Computed values

[PBEsol] ScCsSTe (R3m, #160): directionally averaged hole effective mass (harmonic mean) = 0.326 m_0, G_Hill = 24.22 GPa, isotropic Young's modulus in the Voigt–Reuss–Hill (VRH) scheme = 60.59 GPa, elastic constant C11 = 70.60 GPa, elastic constant C12 = 21.14 GPa
[HSE06] CaTaO3 (P4/mbm): B0 = 185 GPa
[ωB97X] GaScYN3 (P3m1, #156): calculated band gap = 6.42 eV
[PBEsol] RuLaBa2O6 (P-1, #2) (remark: not the ground state): mean atomic volume = 15.3 Å^3/atom; vs experimental value: volume 15.59 Å³/atom (diffraction)
[HSE06] ilmenite zinc tin trioxide, +2.4% axial strain in the [0001] direction: a = 5.269 angstrom, unit cell dimension c = 14.46 angstrom, density = 6.653 g/cm^3, average nearest-neighbor distance = 2.036 angstrom, distance from oxygen to the closest atom in its first coordination shell = 2.036 angstrom, largest O–ligand distance in the first coordination shell = 2.336 angstrom; vs experimental value: unstrained ZnSnO3 (R-3): a = 5.284, c = 14.091 Å (powder, X-ray diffraction)
[r²SCAN+rVV10] HfSiC2 (P63mc, #186): calculated smallest direct gap = 1.433 eV
[PET-OMat-S (machine-learned potential)] Cs5RbP2 (P3m1, #156): elastic constant C44 = 3.51 GPa, polycrystalline Poisson's ratio ν (Hill average) = 0.382
[PBEsol+DMFT] In2Co2LaB (P4/mmm, #123): largest paramagnetic-state d-shell local moment at long times = 0.418 μ_B, largest unscreened (instantaneous) d-shell local moment = 1.459 μ_B, QP mass enhancement = 1.605
[PET-MAD-S 1.6 (machine-learned potential)] hexagonal titanium diboride, (10-10)-plane biaxial strain: +2.4%, cell clamped out of plane: lowest zone-centre optic mode frequency (negative when imaginary) = 450.3 cm⁻¹
[HISS] Al6P3As2Sb (P-4m2, #115): calculated smallest direct gap = 1.831 eV
[MACE-MPA-0 (machine-learned potential)] ZrTiN2O (Fmm2): mean atomic volume = 16.3 Å^3/atom
[PBEsol] AlSr (Cmcm, #63): B0 = 30 GPa
[RPA@r²SCAN] Zn2Pd (Fm-3m, #225): E_f = -0.26 eV/atom
[r2SCAN] BAl2N3 (Cc, #9), -2% equibiaxial strain in (100): largest N–ligand distance in the first coordination shell = 1.909 angstrom, lattice strain Δd/d0 of the (100) planes = 0.667 %
[r2SCAN] Mo3Nb5 (Cmmm, #65): density = 9.203 g/cm^3, average nearest-neighbor distance = 2.777 angstrom, a = 9.084 angstrom, b = 9.239 angstrom, unit cell dimension c = 3.235 angstrom, mean bond length between the Nb site and its 8 nearest neighbours = 2.809 angstrom
[N12] Si6CSn4Ge (P1, #1): calculated band gap = 0.00 eV